{"compound": "tetragonal HfZr2SiO8", "space_group": "P-42m, no. 111", "system": "pressurized to 7.5 GPa", "method": "HSE06@PBE", "theoretical lowest direct bandgap [eV]": 6.066}
{"compound": "monoclinic TaVO5", "space_group": "Pm, no. 6", "system": "pressurized to 20 GPa", "method": "DFT (LDA)", "theoretical lowest direct bandgap [eV]": 1.415}
{"compound": "rhombohedral BiSbTe3", "space_group": "R3m, no. 160", "method": "HSEsol", "theoretical lowest direct bandgap [eV]": 0.277}
{"compound": "ZnI2", "system": "sheet", "method": "PBEsol+D3(BJ)+SOC", "theoretical lowest direct bandgap [eV]": 2.648}
{"compound": "rhombohedral GeTiO3", "space_group": "R-3, no. 148", "method": "DFT (LDA)", "theoretical lowest direct bandgap [eV]": 1.307}
{"compound": "cubic PbHfO3", "space_group": "Pm-3m", "system": "at 4 GPa", "method": "PW91", "theoretical lowest direct bandgap [eV]": 2.495, "measured": "PbHfO3 (perovskite, Pbam) at ambient pressure: band gap 3.4 eV (optical measurement)"}
{"compound": "Sr3MgNb2O9", "space_group": "P-3m1", "system": "-0.5% uniaxial strain along [11-20]", "method": "SCAN", "theoretical lowest direct bandgap [eV]": 3.403}
{"compound": "orthorhombic CsO3Cl", "space_group": "Pmn21, no. 31", "system": "+4.5% isotropic strain within the (100) plane", "method": "HSE06@PBE", "theoretical lowest direct bandgap [eV]": 7.111}